Simulation summary

Crystal & Symmetry & Case & measured & Method & Remark & Result \\
\hline
HfZrTi$_{4}$N$_{6}$ & C2/m & (100) surface plane, 9.2 Å thick film & - & MACE-MPA-0 (machine-learned potential) & - & γ$_{surf}$ 2.54 J/m^2 \\
VTiCN & R3m & (11-20) surface plane, 8.8 Å thick film & - & DFT (PBE) & - & DOS within ~0.2 eV of E$_{F}$ 0.417 states/eV per atom \\
Sn$_{3}$S$_{2}$Te$_{3}$Se & - & 2D form & - & DFT (PBEsol) & doubtful & ionization potential 5.49 eV \\
YScAlN3 & P3m1 & (11-20) surface, 8.0 Å film & - & DFT (PBEsol) & - & γ$_{surf}$ 2.29 J/m^2 \\
PdSeS & Pca2$_{1}$ & (010) surface plane, 5.9 Å thick film & - & r2SCAN meta-GGA & - & γ$_{surf}$ 0.34 J/m^2 \\
LaLuY$_{2}$O$_{6}$ & Pm & - & - & SevenNet-l3i5 (machine-learned potential) & - & V/N 14.3 Å^3/atom \\
monoclinic HfO$_{2}$ & - & (001) surface plane, 10.5 Å thick film & - & DFT (PBE) & - & ionization potential 7.18 eV \\
B2CSe & R3m & sheet, 1 layer & - & DFT-LDA & doubtful & ionization potential 4.04 eV \\
Na$_{2}$PtH$_{4}$ & I4/mmm & - & volume 13.49 Å³/atom (diffraction) & r2SCAN meta-GGA & - & V/N 12.8 Å^3/atom \\
Cd$_{2}$SeS & P-4m2 & - & - & DFT (PBE) & doubtful: it includes the strain energy of another functional's geometry & mixing energy relative to CdSe and CdS in the F-43m structure 5.910 meV per atom \\
Ca2HfZrS6 & R3 & P substituting for S (site 2 of 2), 1 in 18 & - & PBE0@PBE & doubtful & computed widest band gap in the vicinity of the Fermi level 1.787 eV \\
SiC & Pmma & (100) surface plane, 9.0 Å thick film & - & r2SCAN meta-GGA & - & average nearest-neighbor distance 1.766 angstrom; film thickness t from the outermost nuclear positions 7.792 angstrom; minimum interatomic distance 1.545 angstrom \\
RuIr$_{3}$O$_{8}$ & Cmmm & $\mathrm{Ta_{Ir}}$ defect (site 1 of 2), substitution level 1/6 & - & DFT (PBE) & - & substitutional energy -5.91 eV \\
NaLiNb$_{2}$O$_{6}$ & R3 & - & - & DFT (PBE) & - & lattice parameter a 5.393 angstrom; c-axis length 14.00 angstrom; mass density 4.402 g cm⁻³; average nearest-neighbor distance 1.960 angstrom; average bond length from Nb to its 3 closest atoms 1.885 angstrom \\
Ru$_{4}$Rh & P6$_{3}$/mmc & $\mathrm{Pt_{Rh}}$ defect, 25% Pt doping & - & DFT (PBE) & - & lattice parameter a 2.726 angstrom; c-axis length 21.60 angstrom; ⟨d$_{NN}$⟩ (dopant site, 12-fold coordination) 2.757 angstrom; relative variation of the volume per atom 0.592 % \\
ZnAlGaSe4 & I-4 & - & - & DFT (PBEsol) & - & transverse elastic wave velocity in the polycrystal 2.315 km/s; Debye temperature (elastic) 266.8 K \\